Calculated properties

La3NbO7 (Cmcm)
functional: HSE06 hybrid DFT
calculated smallest direct gap: 4.601 eV

Ni2Ag2SnSb (P4mm)
functional: HISS+SOC
volume: 16.9 Å³/atom

BaMgSe4Zr (P4/nbm)
functional: HLE16
calculated smallest direct gap: 2.691 eV

CuInMg (P4/nmm)
functional: GGA-PBEsol
energy of formation: -0.04 eV/atom

Ti2RuRh (Fm-3m)
functional: r2SCAN meta-GGA
bulk modulus: 217 GPa

Ca4HIN2 (R-3m)
functional: optB88-vdW
volume: 19.4 Å³/atom

MnNiO2 (Cmmm), under 4 GPa
functional: PBEsol+DMFT
largest lasting moment of a d shell in the paramagnet: 4.781 μB
largest instantaneous moment of a d shell: 4.802 μB

C2Ca-III (C2/m)
functional: evGW0@PBEsol
calculated smallest direct gap: 4.862 eV

BaCF (C2/m), under biaxial strain of +1.2% in the (001) plane
functional: r2SCAN meta-GGA
longest distance from Ba to its first shell of neighbours: 2.998 Å
strain normal to the (001) plane: -1.080 %

zinc-blende BeO, under 4 GPa
functional: PET-OMat-S+D3(BJ) (machine-learned potential)
volume: 6.8 Å³/atom
measured: BeO (P63mc) at ambient pressure: volume 6.90 Å³/atom (diffraction)

Ga2BiAsO8 (Cmmm)
functional: SevenNet-0 (machine-learned potential)
remark: without LO-TO splitting
top optical phonon: 698 cm-1

C6Si2VW3 (P3m1), under 10 GPa
functional: PBEsol+DMFT
largest lasting moment of a d shell in the paramagnet: 0.168 μB
largest instantaneous moment of a d shell: 1.698 μB
mass enhancement of the quasiparticles: 1.054

ordered Cs0.5K0.5H (R3m)
functional: HSE06 hybrid DFT
calculated smallest direct gap: 3.680 eV
hole mass (harmonic mean over directions): 0.905 m_e
shear modulus (Hill average): 7.51 GPa
Young's modulus (Hill average): 18.52 GPa
elastic constant C11: 22.02 GPa
elastic constant C12: 7.74 GPa

Sn5C2Ge3 (Cm)
functional: GGA-PBEsol
volume: 22.7 Å³/atom

CdZn4S4Se (I-4m2)
functional: r2SCAN meta-GGA
energy of formation: -0.92 eV/atom

La2IrTe (R-3m)
functional: v2-sregTM
calculated band gap: 0.00 eV

CuIrSrZn (R3m), [1-100] axis strained by -1.5%, remaining dimensions unchanged
functional: HSE06 hybrid DFT
density of states within about 0.2 eV of the Fermi level: 0.339 states/eV per atom
mean Fermi velocity: 6.119 10⁵ m/s
energy relative to the unstrained cell: 2.466 meV/atom
uniaxial stress, positive in tension: -2.405 GPa

Br2K (C2/m), under biaxial strain of +1.5% in the (100) plane
functional: GGA-PBEsol
energy relative to the unstrained cell: 0.656 meV/atom
mean in-plane stress, positive in tension: 0.181 GPa

Al2As2GaP (I-4m2)
functional: vdW-DF3-opt1
hole mass (harmonic mean over directions): 0.235 m_e

Li3O4Ta (C2/m), under biaxial strain of -2% in the (001) plane
functional: DSH
calculated smallest direct gap: 5.348 eV
measured: unstrained Li3O4Ta (alloy, Fm-3m): smallest direct gap 4.95 eV (diffuse reflectance)

FeGa5Hf (P4/mmm), -2.4% [100] uniaxial strain
functional: r2SCAN meta-GGA
density of states within about 0.2 eV of the Fermi level: 0.320 states/eV per atom
energy relative to the unstrained cell: 5.835 meV/atom
uniaxial stress, positive in tension: -5.020 GPa

pyrite-type GeN2
functional: DFT-LDA
remark: without LO-TO splitting
top optical phonon: 1033 cm-1

SrCu3Ag2 (P6/mmm)
functional: vdW-DF-cx
volume: 17.9 Å³/atom

wolframite-type MgO4W (P2/c), (001) biaxial strain, ε_∥ = +1.6%, ε_⊥ = 0
functional: PET-OMAD-S (machine-learned potential)
energy relative to the unstrained cell: 5.168 meV/atom
mean in-plane stress, positive in tension: 4.500 GPa